## NaTi4SiN3 (Cmcm)
r2SCAN results
largest atomic moment: 0.07 μB
magnetisation: 0.02 T
size of the spin polarisation at Fermi level: 14 %

## Mn2ZnAl (P4/mmm)
r2SCAN results
largest atomic moment: 3.33 μB
magnetisation: 0.00 T
size of the spin polarisation at Fermi level: 0.00 %
lead of parallel spins over the best other order: -31 meV per magnetic atom

## CsTi2As2O (P4/mmm)
r2SCAN results
remark: the magnetic order is undecided
largest atomic moment: 0.17 μB
magnetisation: 0.04 T
size of the spin polarisation at Fermi level: 37 %
lead of parallel spins over the best other order: 0.0 meV per magnetic atom

## sodium bismuth sulfide NaBi4S7 (P-3m1)
r²SCAN+rVV10 results
remark: the magnetic order is undecided
largest atomic moment: 0.15 μB
magnetisation: 0.03 T
size of the spin polarisation at Fermi level: 11 %
lead of parallel spins over the best other order: 0.0 meV per magnetic atom

## scandium oxide Sc3O (P-3m1)
SCAN results
remark: the magnetic order is undecided
largest atomic moment: 0.49 μB
magnetisation: 0.02 T
size of the spin polarisation at Fermi level: 1 %
lead of parallel spins over the best other order: -1 meV per magnetic atom

## copper metaphosphate (P2/c)
r²SCAN+U+rVV10 results
largest atomic moment: 0.76 μB
magnetisation: 0.00 T
lead of parallel spins over the best other order: -2 meV per magnetic atom

## titanium cobalt silicide Ti2Co3Si (P63/mmc)
r2SCAN results
remark: the magnetic order is undecided
largest atomic moment: 0.08 μB
magnetisation: 0.02 T
size of the spin polarisation at Fermi level: 8 %
lead of parallel spins over the best other order: 0.0 meV per magnetic atom

## Na17CaMg18RhBi17 (Pmm2)
r²SCAN+rVV10 results
remark: the magnetic order is undecided
largest atomic moment: 0.12 μB
magnetisation: 0.01 T

## langbeinite-type Rb2Ni2(SO4)3
r²SCAN+U results
remark: the magnetic order is undecided
largest atomic moment: 1.76 μB
magnetisation: 0.00 T
lead of parallel spins over the best other order: -2 meV per magnetic atom

## niobium iron germanide NbFe6Ge6 (Immm)
r2SCAN results
largest atomic moment: 2.51 μB
magnetisation: 0.00 T
size of the spin polarisation at Fermi level: 0.00 %
lead of parallel spins over the best other order: -22 meV per magnetic atom
expt.: NbFe6Ge6 (P6/mmm): ordered moment 2.05 μB (for Fe, 2 K, powder neutron diffraction)

## V2(BF4)F6 (P1)
r²SCAN+U+rVV10 results
largest atomic moment: 1.48 μB
magnetisation: 0.00 T
lead of parallel spins over the best other order: -1 meV per magnetic atom

## MoHg7As6P7 (R3)
r²SCAN+rVV10 results
largest atomic moment: 1.81 μB
magnetisation: 0.00 T
lead of parallel spins over the best other order: -7 meV per magnetic atom

## intermetallic CaLa2Co (Pnma)
r2SCAN results
remark: the magnetic order is undecided
largest atomic moment: 0.05 μB
magnetisation: 0.04 T
size of the spin polarisation at Fermi level: 10 %

## V12O19 (P-1)
r2SCAN results
remark: the magnetic order is undecided
largest atomic moment: 1.45 μB
magnetisation: 0.00 T
size of the spin polarisation at Fermi level: 7 %
lead of parallel spins over the best other order: -8 meV per magnetic atom

## Fe4GeSiB2 (I4/mcm)
r2SCAN results
largest atomic moment: 1.59 μB
magnetisation: 0.00 T
size of the spin polarisation at Fermi level: 0.00 %
lead of parallel spins over the best other order: -35.6 meV per magnetic atom

## scandium niobium fluoride Sc4Nb4F27 (I4/mmm)
r2SCAN results
remark: the magnetic order is undecided
largest atomic moment: 0.64 μB
magnetisation: 0.00 T
size of the spin polarisation at Fermi level: 0.00 %

## titanium oxide Ti3O4 (P1)
r²SCAN+U results
largest atomic moment: 0.91 μB
magnetisation: 0.00 T

## strontium cobalt arsenide SrCoAs (P213)
r2SCAN results
largest atomic moment: 1.75 μB
magnetisation: 0.00 T
lead of parallel spins over the best other order: -10 meV per magnetic atom

## iron thiogallate (I-4)
r2SCAN results
largest atomic moment: 3.30 μB
magnetisation: 0.00 T
lead of parallel spins over the best other order: -3 meV per magnetic atom

## Ni6V2O9 (P-31m)
PBE0 results
remark: the magnetic order is undecided
largest atomic moment: 1.68 μB
magnetisation: 0.29 T
lead of parallel spins over the best other order: -37 meV per magnetic atom

## nickel telluride Ni3Te (I4/mmm)
r2SCAN results
remark: the magnetic order is undecided
largest atomic moment: 1.06 μB
magnetisation: 0.00 T
size of the spin polarisation at Fermi level: 0.00 %
lead of parallel spins over the best other order: -1 meV per magnetic atom

## manganese germanide Mn6Ge (C2/m)
r2SCAN results
largest atomic moment: 3.56 μB
magnetisation: 0.00 T
size of the spin polarisation at Fermi level: 0.00 %

## SrMnSiO5 (P-1)
r2SCAN results
largest atomic moment: 2.37 μB
magnetisation: 0.00 T
lead of parallel spins over the best other order: -35.5 meV per magnetic atom

## manganese tin oxide MnSn3O8 (Pmmm)
r²SCAN+rVV10 results
remark: the magnetic order is undecided
largest atomic moment: 2.58 μB
magnetisation: 0.26 T
lead of parallel spins over the best other order: 0.0 meV per magnetic atom

## intermetallic Co2Zn (I4/mmm)
r2SCAN results
largest atomic moment: 1.77 μB
magnetisation: 1.10 T
size of the spin polarisation at Fermi level: 43 %
lead of parallel spins over the best other order: 7 meV per magnetic atom

## Al39HfN40 (Cm)
r2SCAN results
remark: the magnetic order is undecided
largest atomic moment: 0.10 μB
magnetisation: 0.01 T

## indium iridium oxide In6IrO12 (R-3)
r²SCAN+rVV10 results
largest atomic moment: 1.14 μB
magnetisation: 0.00 T
lead of parallel spins over the best other order: -5 meV per magnetic atom

## iron gallium nitride Fe6Ga2N (Fm-3m)
r2SCAN results
largest atomic moment: 2.49 μB
magnetisation: 0.00 T
size of the spin polarisation at Fermi level: 0.00 %
lead of parallel spins over the best other order: -39 meV per magnetic atom

## cesium scandium carbide CsSc26C20 (Fm-3m)
r2SCAN results
remark: the magnetic order is undecided
largest atomic moment: 0.14 μB
magnetisation: 0.03 T
size of the spin polarisation at Fermi level: 4 %

## strontium iridium oxide Sr3IrO6 (R-3c)
r2SCAN results
largest atomic moment: 1.14 μB
magnetisation: 0.00 T
lead of parallel spins over the best other order: -34 meV per magnetic atom

## Ca7Mn16SiAs16 (Cm)
r2SCAN results
largest atomic moment: 4.09 μB
magnetisation: 0.00 T
lead of parallel spins over the best other order: -310 meV per magnetic atom

## MnFeGa2 (P4/mmm)
r2SCAN results
largest atomic moment: 3.35 μB
magnetisation: 0.00 T
size of the spin polarisation at Fermi level: 0.00 %
lead of parallel spins over the best other order: -88 meV per magnetic atom